Crystal  Symmetry  Case  Method  Remark  Result  experiment
InGaSeTe  Cm  -  r2SCAN+D3(BJ)-ATM+SOC  -  calculated smallest direct gap 0.572 eV  -
ordered Ge0.125Si0.875  R3  carbon-for-germanium substitution, 1 in 4  LDA  -  density of states within about 0.4 eV of the Fermi level 0.150 states/eV per atom  -
Sc2InGaO6  R3  tin-for-gallium substitution, 1 in 4  SCAN  doubtful: it includes the strain energy of another functional's geometry  substitution energy 2.5 eV  -
TiNbCN  P4/mmm  neutral carbon vacancy defect, 32-atom cell, from the pure elements  PBEsol  doubtful  formation energy 0.4 eV  -
GeSnSTe  Amm2  sheet, 3 layers  rev-vdW-DF2  -  mean distance to the nearest neighbour 2.663 Å; height between the outermost atoms 14.89 Å; mean spacing of the layers 5.962 Å  -
ordered In0.5Ga0.5S  P-3m1  sheet, 2 layers  r2SCAN+rVV10  -  ionization energy 6.5 eV  -
C40 NbSi2  P6422  (0001) surface, 17.5 Å film  PBEsol  -  surface energy 2.5 J/m²  -
NaAlO2  Pna21  (010) surface, 10.6 Å film  PBEsol  -  electron affinity 2.7 eV  -
Cs2SnI6  Fm-3m  -  PBEsol  -  bulk modulus 12 GPa  -
SiO2  -  (001) film, about 9 Å thick, with Se for the outermost O  PBE0@PBE  -  ionization energy 7.6 eV  -
ordered Si0.5Ge0.5(001) slab  Pmma  22.4 Å film, hydrogen-capped  PBE  -  electron affinity 3.8 eV  -
Li9Al4  P-1  Si substituting for Al (site 2 of 2), 1 in 8  PBEsol  doubtful: it includes the strain energy of another functional's geometry  substitution energy -0.4 eV  -
NiFe  P-6m2  (11-20) surface, 6.2 Å film  PET-OMat-S (machine-learned potential)  -  surface energy 2.4 J/m²  -
CrFeAs  P4/nmm  -  PBEsol  doubtful  density of states within about 0.2 eV of the Fermi level 0.812 states/eV per atom; spin polarisation near the Fermi level 57.42 %; largest spin moment on one atom 1.743 μB  CrFeAs (P-62m): ordered moment 1.11 μB (single crystal, for Cr, 2.5 K, single-crystal neutron diffraction)
KMnS2(001) slab  C2/c  7.3 Å film  RPBE+U  doubtful  work function 4.7 eV  -
ZrTiTe3Se  -  sheet  LDA  -  work function 5.2 eV  -
WMoS2Se2  Cm  -  PET-OMat-S+D3(BJ) (machine-learned potential)  -  volume 19 Å³ per atom  -
Sb4Se3SI4  Pm  -  SevenNet-0+D3(BJ) (machine-learned potential)  -  volume 32 Å³ per atom  -
ordered Mg0.75Zn0.25Se(11-20) slab  R-3m  5.7 Å film  PBEsol  -  surface energy 0.9 J/m²  -
half-Heusler YAuSn(110) slab  F-43m  7.0 Å film  PBEsol  -  calculated band gap 0.0 eV  -
CO2(0001) slab  P3_121  6.1 Å film  PBE+D3(BJ)  -  electron affinity 4.1 eV  -
Pt3SSe5  P31m  sheet, 3 layers  HSE06  -  calculated band gap 0.3 eV  -
Ti4S2Se3Te3  P3m1  arsenic-for-tellurium substitution (site 3 of 3), 1 in 9  PBE+D3(BJ)  -  lattice constant a 3.448 Å; lattice constant c 25.61 Å; mean distance from the doped site to its 3 nearest neighbours 2.704 Å; change in volume per atom -1.513 %  -
zinc-blende HgSe(110) slab  -  8.7 Å film  PET-MAD-S 1.6+D3(BJ) (machine-learned potential)  -  surface energy 0.3 J/m²  -